Na2ZnGe (Cmcm): calculated and measured properties

Volume: calculated: PBE 23.71 Å³/atom; PET-MAD-S 1.6 (machine-learned potential) 22.86 Å³/atom; r²SCAN+rVV10 22.46 Å³/atom; r2SCAN 22.82 Å³/atom; revPBE 24.53 Å³/atom; SevenNet-0 (machine-learned potential) 23.89 Å³/atom | measured: 23.45 Å³/atom (167 K, diffraction)